Computed values

| crystal | symmetry | case | measured | functional | remark | result |
|---|---|---|---|---|---|---|
| monoclinic ordered PbTe₀.₂₅S₀.₂₅Se₀.₅ | P2₁/m | superlattice period 2 + 2 | - | PBEsol | - | volume 28.9 Å³/atom |
| tetragonal TaWSi₂C₄ | I4̄ | superlattice period 1 + 1 | - | LDA | doubtful: it includes the strain energy of another functional's geometry | energy of formation 0.30 eV/atom |
| carbon (C) | - | freestanding sheet, bilayer, 0° twist, C at the hollow site | - | rev-vdW-DF2 | - | binding energy of the two layers 0.324 J/m² |
| orthorhombic TiW₂ | Fmmm | - | - | PBE | - | density of states within about 0.4 eV of the Fermi level 0.937 states/eV per atom |
| tetragonal Fe₆NiPt | P4/mmm | superlattice period 1 + 1 | - | EAM (force field) | doubtful: it relaxed to a cell whose proportions differ from the given one's by over 8% | volume 11.5 Å³/atom |
| trigonal Pd₂Cu₂InSnBi₂ | P3m1 | superlattice period 1 + 1 | - | optB88-vdW | - | volume 22.1 Å³/atom |
| chalcopyrite-type zinc germanium phosphide | - | - | volume 20.05 Å³/atom (diffraction) | LDA | - | volume 19.6 Å³/atom |
| trigonal ordered Hf₀.₅Zr₀.₅SnS₃Se | P3m1 | superlattice period 1 + 1 | - | SevenNet-l3i5+D3(BJ) (machine-learned potential) | - | elastic constant C44 7.67 GPa |
| trigonal ordered CsMg₀.₅Cd₀.₅Br₃ | P3̄m1 | superlattice period 1 + 1 | - | PBEsol | doubtful | hole mass (harmonic mean over directions) 1.289 m_e |
| hcp Sc | P63/mmc | - | band gap 0 eV (a metal, no gap) | RPBE | - | calculated band gap 0.00 eV |
| orthorhombic Ag₂YInTe₄ | P222₁ | superlattice period 2 + 2 | - | PBE | - | calculated band gap 0.82 eV |
| ZrTiGe2 | Amm2 | - | - | rev-vdW-DF2 | - | energy of formation -0.53 eV/atom |
| lead iodide (PbI₂) | - | freestanding sheet, 180°-twisted bilayer with I directly above non-interfacial I | - | HSE03 | - | calculated smallest direct gap 3.023 eV |
| trigonal ordered W₀.₅Mo₀.₅Se₀.₅S₀.₅Te | P3m1 | superlattice period 2 + 2 | - | LDA | doubtful: the gap is so narrow that the bands may be crossed or inverted | calculated band gap 0.13 eV |
| trigonal BAlSb₂ | P3m1 | - | - | WC | - | density of states within about 0.4 eV of the Fermi level 0.132 states/eV per atom |
| orthorhombic ZrSnSe₂S₂ | Cmm2 | superlattice period 4 + 4 | - | SCAN | - | density of states within about 0.4 eV of the Fermi level 0.143 states/eV per atom |
| Ag | Fm-3m | - | plasma energy 9 eV | LDA | - | Drude plasma energy (mean over directions) 9.477 eV; resistivity times mean free path, ρλ (mean over directions) 8.146 10⁻¹⁶ Ω m² |
| orthorhombic PdAuCu₂Sn₄ | Pmm2 | superlattice period 2 + 2 | - | PBE | - | density 9.006 g/cm³; mean distance to the nearest neighbour 2.710 Å; lattice constant a 4.180 Å; lattice constant b 10.94 Å; lattice constant c 7.300 Å; mean distance from Au to its 8 nearest neighbours 2.848 Å |
| BiSbSe₂Te | - | freestanding sheet, bilayer, 180° twist, Se on top of Sb | - | PBE+D3(BJ) | - | ionization energy 5.29 eV |
| orthorhombic Cd₃STeSe | Pmm2 | superlattice period 1 + 1 | - | optB88-vdW | - | calculated band gap 0.35 eV |
| monoclinic Pd₄SnPbGe₂ | P2₁ | superlattice period 2 + 2 | - | r²SCAN | - | volume 18.3 Å³/atom |
| h-ScN | P63/mmc | - | - | revPBE | - | hole mass (harmonic mean over directions) 0.346 m_e |
| monoclinic Hf₄CN₃ | C2/m | - | - | r²SCAN | - | volume 11.7 Å³/atom |
| trigonal TaTiNb₂C₂ | P3m1 | superlattice period 1 + 1 | - | RPBE | - | density of states within about 0.4 eV of the Fermi level 0.595 states/eV per atom |